DFT results

GW (G0W0 from r2SCAN) run on indium tungsten oxide (In2W3O12) (Pbcn) finished: calculated Eg^dir = 7.166 eV
HSE06 run on AlIn2PAs2 (P3m1), at 6 GPa finished: calculated Eg^dir = 1.643 eV, hole effective mass (harmonic mean over directions) = 0.226 m₀
M06-SX run on barium niobium oxide (BaNb2O6) (Pmma) finished: calculated Eg^dir = 4.510 eV, median energy of optical transitions = 9.121 eV [lab value: BaNb2O6 (C2221): band gap = 3.77 eV (powder, diffuse reflectance)]
TASK run on BaSeCl (Immm) finished: calculated Eg^dir = 2.569 eV
PBEsol run on Cd4S2SeTe (P3m1), -2% uniaxial strain along [0001] (remark: doubtful: the gap is so narrow that the bands may be crossed or inverted) finished: calculated Eg^dir = 0.031 eV
PBEsol run on Be2Si2NAs3 (C2) finished: calculated Eg^dir = 0.696 eV
HSE06 run on Zn3In3Si2TaO14 (P321) finished: calculated Eg^dir = 3.730 eV
HSE06 run on LiAgPbSe2 (P2/c) finished: calculated Eg^dir = 2.066 eV
GLLB-SC run on strontium calcium tin sulfide (Sr4CaSnS6) (C2/m) finished: calculated Eg^dir = 4.126 eV
HSE06 run on rubidium sodium cobalt hydride (Rb2NaCoH6) (P-3m1), +1.2% shear strain between [0001] and [1-100] finished: calculated Eg^dir = 4.180 eV, median energy of optical transitions = 8.263 eV, elastic strain energy = 0.038 meV atom⁻¹, shear stress component = 0.056 GPa
RS-DDH run on potassium indium sulfide (KInS2) (Pccn), on the lattice of AgInS2 (remark: doubtful: a control may not isolate what it is meant to, or may not be quite as described) finished: calculated Eg^dir = 2.874 eV, median energy of optical transitions = 7.197 eV
mBJ run on Rb4ZnCdGeSn (Cm) finished: calculated Eg^dir = 0.823 eV
r2SCAN run on AlGaCdSe2TeS (P1) finished: calculated Eg^dir = 1.972 eV
HSE06+D3(BJ) run on Sn3GeS4Se4 (P2/m) finished: calculated Eg^dir = 1.341 eV
HSE06 run on lead cadmium selenide (Pb3CdSe4) (Amm2), on the lattice of Pb3CdS4 finished: calculated Eg^dir = 0.921 eV
DD-RSH-CAM run on LiCu2AgZrSe4 (P-42m) finished: calculated Eg^dir = 3.315 eV
TASK run on GaAl4P3As2 (Cm) finished: calculated Eg^dir = 2.113 eV
r2SCAN+SOC run on Ga4NP2As (Pmm2), on the lattice of Al4NP2As finished: calculated Eg^dir = 0.649 eV
rVV10 run on C6H14S5 (C2), at 3 GPa finished: calculated Eg^dir = 3.395 eV
HSE06 run on Bi2PbO5 (Cmc21), on the lattice of Bi2GeO5 finished: calculated Eg^dir = 2.023 eV, median energy of optical transitions = 7.313 eV
r2SCAN run on HfZr3O8 (I-42m), -0.75% biaxial strain in the (100) plane finished: calculated Eg^dir = 4.725 eV
HSE06 run on Cd5Hg3S8 (P3m1), P3m1 order with 25% unlike pairs finished: calculated Eg^dir = 1.064 eV, median energy of optical transitions = 5.730 eV
GLLB-SC run on Ta2Se5 (Pmmn), -2% biaxial strain in the (001) plane finished: calculated Eg^dir = 1.240 eV
HSEsol run on calcium magnesium molybdenum oxide (Ca3MgMo4O16) (C2), +3% shear strain between [001] and [010] finished: calculated Eg^dir = 4.262 eV